First-principles data

Task: estimate the SCAN result for a 2D sheet of Sn₂SeSO₈ (remark: doubtful).
Answer: ionization energy 8.2 eV

Task: estimate the HSE06@PBE result for a neutral missing Te atom (site 1 of 6) in a sheet of BiSb₃Te₆ (20 atoms/cell) (remark: doubtful).
Answer: ionization energy 4.8 eV

Task: estimate the PBE+D3(BJ) result for a sheet of BiSbTe3 in R3m (3 layers) (remark: doubtful).
Answer: ionization energy 4.8 eV

Q: What does PBEsol give for Nb₂AsP(010) surface in Pc (14.3 Å slab)?
A: The ionization energy is 4.1 eV.

Task: estimate the PBE result for 2H-aluminum monophosphide(101̄0) surface (6.7 Å slab).
Answer: ionization energy 5.8 eV

Task: estimate the PBEsol result for the (11-20) surface of InAl2P2As in P3m1 (6.0 Å film).
Answer: ionization energy 5.5 eV

Q: What does HSEsol give for a sheet of GaAlTe2 (under -0.8% of biaxial strain in its plane) (remark: doubtful)?
A: The ionization energy is 5.9 eV.

In the lab, WS2 (R3m) shows an ionisation energy of 5.74 eV (film, 1 layer).
Q: What does LDA give for a sheet of 3R-WS2 in R3m (3 layers) (remark: doubtful)?
A: The ionization energy is 5.2 eV.

Task: estimate the PBE result for a (100) film of SiO2 (about 8 Å thick).
Answer: ionization energy 8.6 eV

Task: estimate the r2SCAN result for the (001) surface of GeO2 in Pa-3 (7.1 Å film).
Answer: ionization energy 8.4 eV

Q: What does PBE give for ilmenite-type magnesium metastannate(0001) surface (13.9 Å slab)?
A: The ionization energy is 6.0 eV.

Q: What does HSE06 give for the (100) surface plane of aluminum scandium nitride AlSc₄N₅ in I4/m (13.9 Å slab)?
A: The ionization energy is 4.2 eV.

Task: estimate the PBEsol result for a 2D sheet of tungsten molybdenum oxide WMoO₆ in Pm (2L) (remark: doubtful).
Answer: ionization energy 7.4 eV

Task: estimate the HSE06@PBE result for gamma-YPS(010) surface (16.2 Å slab).
Answer: ionization energy 7.9 eV

Q: What does PBE give for the (010) surface of SnSiO4 in Cmmm (6.5 Å film)?
A: The ionization energy is 7.5 eV.

Experiment gives CdTe (F-43m) an ionisation energy of 5.7 eV.
Task: estimate the PBEsol result for cinnabar-type cadmium(II) telluride(101̄0) surface (9.1 Å slab).
Answer: ionization energy 5.0 eV

Q: What does PBE0 give for C2/c iron(II) metasilicate clinopyroxene(001) surface (7.5 Å slab)?
A: The ionization energy is 6.0 eV.

Q: What does PBE give for Sn₂STe(010) surface in Cm (4.3 Å slab)?
A: The ionization energy is 4.8 eV.

Task: estimate the PBEsol result for the (111) surface plane of vacancy-ordered double perovskite caesium hexachloroplumbate(IV) in Fm3̄m (12.5 Å slab).
Answer: ionization energy 7.0 eV

When Bi2Te3 (R-3m) is measured, the ionisation energy is 5.3 eV (photoemission threshold).
Task: estimate the PBE+D3(BJ) result for a 2D sheet of dibismuth tritelluride in R3̄m (2L).
Answer: ionization energy 5.0 eV

Task: estimate the optB88-vdW result for β-trisilicon tetranitride(0001) surface (7.3 Å slab).
Answer: ionization energy 5.9 eV

Task: estimate the PBE result for GaBP₂(112̄0) surface in P3m1 (5.3 Å slab).
Answer: ionization energy 5.3 eV

Measurements on SrTiO3 (cubic perovskite, Pm-3m) find an ionisation energy of 7.5 eV ((001) face, photoelectron spectroscopy).
Task: estimate the PBE+U result for antiferrodistortive strontium titanium trioxide(100) surface (5.6 Å slab).
Answer: ionization energy 5.1 eV

Q: What does HSE06@PBE give for a 2D sheet of tungsten molybdenum sulfide WMoS₄ in Cm (2L) (remark: doubtful)?
A: The ionization energy is 5.5 eV.